Simulation summary

When rhombohedral CoCuAl2 (space group R3m) ((10-10) in-plane biaxial strain of +3%) is calculated with DFT (PBE), the atomic volume is 13.8 Å^3/atom.
We ran DFT (PBEsol) on Pb2MgFeO4 (space group Pmmm) and found that its E_f is -1.29 eV atom⁻¹.
We ran DFT (PBEsol) on Al4P3As (space group R3m) and found that its bulk modulus B is 83 GPa.
We ran GW (G₀W₀@PBE) on trigonal ScInAlN3 (space group P3m1) ((0001) in-plane biaxial strain of -1%) and found that its calculated direct band gap is 3.388 eV.
When fluorite-type Al2Cu (space group Fm-3m) is calculated with PBE+D3, the lowest ω_opt(Γ) (< 0 if imaginary) is 268.9 1/cm.
When rhombohedral GeSiC2 (space group R3m) (external pressure of 4.5 GPa) is calculated with PBE+D3(BJ), the unit cell dimension a is 3.131 angstrom, the c-axis length is 16.24 angstrom, the volumetric mass density is 4.505 g/cm3, the mean nearest-neighbor separation is 1.895 angstrom, the distance from germanium to the closest atom in its first coordination shell is 1.932 angstrom and the maximum first-shell Ge–neighbour separation r_max is 1.932 angstrom.
When Ag2HgSi (space group F-43m) is calculated with revPBE, the atomic volume is 19.5 Å^3/atom.
We ran rVV10 on orthorhombic PdSeS (space group Pca21) (remark: without LO-TO splitting) and found that its maximum zone-center phonon frequency (no LO-TO splitting) is 347 1/cm.
When cubic YAl3N4 (space group Pm-3m) is calculated with DFT (PBEsol), the conduction-band effective mass is 0.33 m_e.
When PtAl2 (space group I4/mmm) (on the lattice of CoAl2) is calculated with DFT (PBE), the C44 is 131.0 GPa.
When monoclinic AgCuF4 (space group P21/c) (shear strain of +2.4% between the [001] and [010] directions) is calculated with PBE+D3(BJ), the E_strained − E_unstrained is -0.252 meV/atom and the shear stress τ is 0.157 GPa.
We ran SevenNet-l3i5+D3(BJ) (machine-learned potential) on trigonal Hf4ZrSe10 (space group P-3m1) (ε_biax = -2.4% in the (0001) plane, all other strains zero) and found that its E_strained − E_unstrained is 11.82 meV/atom and its ⟨σ_∥⟩ (tension positive) is -3.360 GPa.
When monoclinic HgMgSnSe2S2 (space group C2) is calculated with HSE06@PBE, the calculated direct band gap is 2.137 eV.
When tetragonal AgCu2Br3 (space group I-4m2) is calculated with PET-OMat-S (machine-learned potential), the bulk modulus B is 39 GPa.
When Zr4Ta3N7 (space group C2/m) is calculated with DFT (PBEsol), the atomic volume is 11.2 Å^3/atom.
When rhombohedral SiGe (space group R-3m) is calculated with DFT (PBE), the unit cell dimension a is 3.961 angstrom, the c-axis length is 19.43 angstrom, the volumetric mass density is 3.801 g/cm3 and the mean nearest-neighbor separation is 2.416 angstrom.
We ran DFT-LDA on PbAlS2F (space group P4/mmm) and found that its E_f is -1.64 eV atom⁻¹.
We ran DFT (r2SCAN) on hexagonal MgS (space group P63mc) and found that its conduction-band effective mass is 0.28 m_e.
We ran PET-MAD-S 1.6 (machine-learned potential) on cubic CsLiCrO4 (space group F-43m) (ε_biax = +3% in the (111) plane, all other strains zero) and found that its lowest ω_opt(Γ) (< 0 if imaginary) is 46.73 1/cm.
We ran DFT (PBE) on tetragonal LiMn2S4 (space group I41/amd) (at the lattice parameters of LiMn2Se4) and found that its calculated energy gap is 0.00 eV.
When tetragonal Pb2AlNbO6 (space group P4/mmm) is calculated with GW (G₀W₀@PBE), the calculated energy gap is 2.23 eV.
When tetragonal Ti4CN (space group I-4m2) ((001) in-plane biaxial strain of +0.5%) is calculated with optB88-vdW, the electronic DOS in a window of about ±0.2 eV centered on the Fermi energy is 0.550 states/eV per atom.
We ran DFT (PBE) on tetragonal YScInN3 (space group I4mm) ((100) in-plane biaxial strain of -1%) and found that its lowest ω_opt(Γ) (< 0 if imaginary) is 90.90 1/cm.
When KCrS2 (space group R-3m) (spins alternating (10-11) planes) is calculated with DFT (r2SCAN), the atomic volume is 20.3 Å^3/atom. As measured, KCrS2 (R-3m) has a volume of 19.99 Å³/atom (diffraction).